DFT results

Within DFT (PBEsol), polar orthorhombic (Pca21) Hf$_{0.5}$Zr$_{0.5}$O$_{2}$ with Y on 6.25% of the cation sites and compensating vacancies on 1.56% of the O sites ((001) film, -2% biaxial strain, one Hf$_{15}$Zr$_{15}$Y$_{2}$O$_{63}$ SQS) (remark: not checked against measurements) is found to have a cell length a of 5.148 Å, a unit-cell parameter b of 4.949 Å and a cell parameter c of 5.156 Å.
Within DFT (r2SCAN), rock salt Al0.67Sc0.33N with Ti on 18.8% of the cation sites and compensating vacancies on 6.25% of the cation sites (stress-free, one quasi-random Al20Sc16Ti9N48 cell) (remark: not checked against measurements) is found to have a cell length a of 4.263 Å.
Within DFT (PBEsol), B1-phase GaN with Zn occupying 8.33% and Zr occupying 8.33% of cation sites (zero pressure, one Ga$_{40}$Zn$_{4}$Zr$_{4}$N$_{48}$ SQS) (remark: not checked against measurements) is found to have a cell length a of 4.270 Å.
Within DFT (r2SCAN), wz-ZnO with a cation-site Be concentration of 8.33% ((0001) film, -3% biaxial strain, one Zn$_{44}$Be$_{4}$O$_{48}$ SQS) (remark: not checked against measurements) is found to have a cell length a of 3.092 Å and a cell parameter c of 5.282 Å.
Ti-doped polar orthorhombic HfO$_{2}$ (Pca2₁) with Ti on 6.25% of cation sites ((111) film, +1% biaxial strain, one Hf$_{30}$Ti$_{2}$O$_{64}$ SQS) was studied in DFT (PBEsol) (remark: not checked against measurements), where its cell length a equals 5.249 Å, its unit-cell parameter b equals 5.016 Å and its cell parameter c equals 5.040 Å.
Within DFT (r2SCAN), Mo5SiB2 [I4/mcm] is found to have a cell length a of 6.022 Å and a cell parameter along the c axis of 11.092 Å. In the lab, Mo5SiB2 (I4/mcm) shows a = 6.013, c = 11.03 Å (D81).
halite-type AlN with lutetium replacing 8.33% of the host cations (zero pressure, one Al$_{44}$Lu$_{4}$N$_{48}$ SQS) was studied in DFT (r2SCAN) (remark: not checked against measurements), where its cell length a equals 4.118 Å.
Within RPBE, Ti$_{2}$Rh intermetallic [I4/mmm, No. 139] is found to have a cell length a of 3.091 Å and a cell parameter along the c axis of 9.931 Å. Experiment gives Ti2Rh (I4/mmm) a = 3.078, c = 9.882 Å (MoSi2 type).
Within DFT-LDA, wurtzite AlN with Mg on 18.8% of the cation sites and compensating vacancies on 6.25% of the N sites (stress-free, one quasi-random Al39Mg9N45 cell) (remark: not checked against measurements) is found to have a cell length a of 3.160 Å and a cell parameter c of 4.965 Å.
Within hybrid DFT (HSE06), AlN (wurtzite), In content 8.33% of all cation sites, In in alternate (0001) layers only (supercell of Al$_{44}$In$_{4}$N$_{48}$, σ$_{ij}$ = 0 for all components) (remark: not checked against measurements) is found to have a cell length a of 3.139 Å and a cell parameter c of 5.034 Å.
Within DFT (r2SCAN), ZrTe [P-6m2] is found to have a cell length a of 3.806 Å and a cell parameter along the c axis of 3.869 Å. In experiments on it, a = 3.76, c = 3.86 Å (diffraction).
polar orthorhombic (Pca21) HfO2 with Ca on 6.25% of the cation sites and compensating vacancies on 3.12% of the O sites (stress-free, one quasi-random Hf30Ca2O62 cell) was studied in DFT-LDA (remark: not checked against measurements), where its cell length a equals 5.190 Å, its unit-cell parameter b equals 4.981 Å and its cell parameter c equals 5.038 Å.
wz-AlN with a cation-site Y concentration of 16.7% ((0001) film, -2% biaxial strain, one Al$_{40}$Y$_{8}$N$_{48}$ SQS) was studied in DFT (PBEsol) (remark: not checked against measurements), where its cell length a equals 3.166 Å and its cell parameter c equals 5.159 Å.
Within DFT (PBEsol), wz-AlN with a cation-site Nd concentration of 4.17% (zero pressure, one Al$_{46}$Nd$_{2}$N$_{48}$ SQS) (remark: not checked against measurements) is found to have a cell length a of 3.145 Å and a cell parameter c of 5.028 Å.
Within r²SCAN+rVV10, wz-Al$_{0.67}$Sc$_{0.33}$N with a cation-site La concentration of 16.7% ((0001) film, -2% biaxial strain, one Al$_{24}$Sc$_{16}$La$_{8}$N$_{48}$ SQS) (remark: not checked against measurements) is found to have a cell length a of 3.348 Å and a cell parameter c of 5.276 Å.
Within DFT-LDA, Al-doped anatase TiO$_{2}$ with 2 Al substituting for Ti and 1 oxygen vacancy per 8 formula units (minimum-energy configuration among those examined, no residual stress, sp. gr. P-1, anatase parent-cell axes (a ≤ b)) (remark: not checked against measurements; the anatase cell is partly reconstructed; a lower form of the anatase cell exists; its symmetry isn't settled) is found to have an a-axis length of 3.392 Å, a b lattice parameter of 3.578 Å, a unit-cell edge length c of 10.212 Å, a V$_{f}$.u. of 30.12 Å³ and a maximum lattice angle deviation from 90° of 13.0 °.
Within DFT (PBEsol), Ca/W co-substituted Pca2₁ Hf$_{0.5}$Zr$_{0.5}$O$_{2}$ (Ca on 6.25% of cation sites, W on 6.25% of cation sites) (zero pressure, one Hf$_{14}$Zr$_{14}$Ca$_{2}$W$_{2}$O$_{64}$ SQS) (remark: not checked against measurements) is found to have a cell length a of 5.244 Å, a unit-cell parameter b of 5.043 Å and a cell parameter c of 5.068 Å.
Within DFT-LDA, TiO$_{2}$ in the anatase structure with Ti-site substitution of 1 Hf per 8 f.u. ((001) film at +2% biaxial strain, space group P2, the ideal anatase cell's axes a ≤ b) (remark: not checked against measurements) is found to have an a-axis length of 3.842 Å, a b lattice parameter of 3.842 Å, a unit-cell edge length c of 9.350 Å, a V$_{f}$.u. of 34.51 Å³ and a maximum lattice angle deviation from 90° of 0.1 °.
rutile TiO2 ((111) film strained 50% of the way to the lattice of RuO2, space group C2/m, the ideal rutile cell's axes a ≤ b) was studied in DFT-LDA (remark: not checked against measurements; its symmetry isn't settled), where its a-axis length equals 4.522 Å, its b lattice parameter equals 4.522 Å, its unit-cell edge length c equals 2.936 Å, its V$_{f}$.u. equals 30.01 Å³ and its maximum lattice angle deviation from 90° equals 0.8 °.
Within DFT (r2SCAN), zinc blende GaN doped with 16.7% Gd on the cation sites (zero pressure, one Ga$_{40}$Gd$_{8}$N$_{48}$ SQS) (remark: not checked against measurements) is found to have a cell length a of 4.634 Å.
Within r²SCAN+rVV10, Hf$_{0.5}$Zr$_{0.5}$O$_{2}$ doped with 12.5% Mo (cation-site basis) in the polar orthorhombic Pca2_1 phase, with 6.25% cation vacancies (cation-site basis) as charge compensation (zero pressure, one Zr$_{14}$Hf$_{12}$Mo$_{4}$O$_{64}$ SQS) (remark: not checked against measurements) is found to have a cell length a of 5.403 Å, a unit-cell parameter b of 4.989 Å and a cell parameter c of 5.089 Å.
Within r²SCAN+rVV10, rutile TiO2 with 2 In for Ti and 1 W for Ti in 8 formula units (lowest arrangement found, stress-free, space group Imm2, the ideal rutile cell's axes a ≤ b) (remark: not checked against measurements) is found to have an a-axis length of 4.703 Å, a b lattice parameter of 4.703 Å, a unit-cell edge length c of 3.054 Å, a V$_{f}$.u. of 33.74 Å³ and a maximum lattice angle deviation from 90° of 2.3 °.
Within DFT (PBEsol), hexagonal Al$_{0.75}$Sc$_{0.25}$N (layered, basal planes fixed flat) with 18.8% Be cation-site occupancy and a compensating N-site vacancy fraction of 6.25% (zero pressure, one Al$_{27}$Sc$_{12}$Be$_{9}$N$_{45}$ SQS) (remark: not checked against measurements) is found to have a cell length a of 3.371 Å and a cell parameter c of 4.213 Å.
Within DFT (r2SCAN), B1 lanthanum monoselenide (remark: without dispersion, so weakly bound layers or chains may lie too far apart) is found to have a cell length a of 6.108 Å. In the lab, it shows a = 6.06 Å (diffraction).
Ba-substituted perovskite SrTiO$_{3}$ (1 Ba on Sr sites per 4 formula units) (Pm phase, (001) thin film with 0% in-plane biaxial strain, axes a$_{pc}$ ≤ b$_{pc}$) was studied in r²SCAN+rVV10 (remark: not checked against measurements; for one orientation of the dopants), where its a-axis length equals 3.924 Å, its b lattice parameter equals 3.924 Å, its unit-cell edge length c equals 3.922 Å, its V$_{f}$.u. equals 60.40 Å³, its avg. ∠M–X–M (X = anion linking MX₆ octahedra) equals 175.4 ° and its maximum lattice angle deviation from 90° equals 0.1 °.
layered hexagonal (held flat) GaN with Gd on 4.17% of the cation sites (stress-free, one quasi-random Ga46Gd2N48 cell) was studied in DFT (r2SCAN) (remark: not checked against measurements), where its cell length a equals 3.334 Å and its cell parameter c equals 4.764 Å.
Within DFT (r2SCAN), Ti-doped polar orthorhombic ZrO$_{2}$ (Pca2₁) with Ti on 18.8% of cation sites (zero pressure, one Zr$_{26}$Ti$_{6}$O$_{64}$ SQS) (remark: not checked against measurements) is found to have a cell length a of 5.314 Å, a unit-cell parameter b of 5.010 Å and a cell parameter c of 5.062 Å.
layered hexagonal (held flat) Al0.67Sc0.33N with La on 2.08% of the cation sites (stress-free, one quasi-random Al31Sc16LaN48 cell) was studied in DFT (r2SCAN) (remark: not checked against measurements), where its cell length a equals 3.457 Å and its cell parameter c equals 4.318 Å.
Within DFT-LDA, a rutile cell of 8 TiO$_{2}$ formula units in which 1 Al and 1 Ta occupy Ti sites (epitaxial (110) film at a biaxial strain of 0%, most stable of the arrangements tested, Cm phase, in the ideal rutile frame with a ≤ b) (remark: not checked against measurements; for one orientation of the dopants) is found to have an a-axis length of 4.551 Å, a b lattice parameter of 4.551 Å, a unit-cell edge length c of 2.929 Å, a V$_{f}$.u. of 30.33 Å³ and a maximum lattice angle deviation from 90° of 0.3 °.
Ga-doped layered hexagonal Al$_{0.75}$Sc$_{0.25}$N (8.33% of cation sites, layers held flat) (-3% biaxial strain relative to the wurtzite phase's (0001) plane, one Al$_{32}$Sc$_{12}$Ga$_{4}$N$_{48}$ SQS cell) was studied in DFT (PBEsol) (remark: not checked against measurements), where its cell length a equals 3.132 Å and its cell parameter c equals 4.675 Å.
Within DFT-LDA, polar orthorhombic (Pca21) HfO$_{2}$ with Gd on 12.5% of the cation sites and compensating vacancies on 3.12% of the O sites ((001) film, +2% biaxial strain, one Hf$_{28}$Gd$_{4}$O$_{62}$ SQS) (remark: not checked against measurements) is found to have a cell length a of 5.302 Å, a unit-cell parameter b of 5.124 Å and a cell parameter c of 5.005 Å.
Within r²SCAN+rVV10, Y-doped layered hexagonal Al$_{0.67}$Sc$_{0.33}$N (16.7% of cation sites, layers held flat) (zero pressure, one Al$_{24}$Sc$_{16}$Y$_{8}$N$_{48}$ SQS) (remark: not checked against measurements) is found to have a cell length a of 3.537 Å and a cell parameter c of 4.481 Å.